Calculations on barium yttrium tantalate (Ba₂YTaO₆) in P4/mmm, no. 123 (-2% [110] uniaxial strain) with DFT (PBE) yield a computed E_gap of 2.4 eV. When unstrained Ba2YTaO6 (Fm-3m) is measured, the band gap is 4.6 eV (powder, diffuse reflectance).
Calculations on GeSb₂S₄ in I4̄m2, no. 119 with rev-vdW-DF2 yield a computed E_gap of 0.0 eV.
With HSE06@PBE, we obtain for a sheet of Zn2PBr (-0.75% uniaxial strain along a shortest lattice vector) a computed E_gap of 1.2 eV.
Calculations on rutile titania (ε = +2% along [001], all other strain components zero) with GFN1-xTB (tight binding) yield a computed E_gap of 1.5 eV. Experimentally, unstrained TiO2 (rutile, P42/mnm) has a band gap of 3.1 eV (bulk).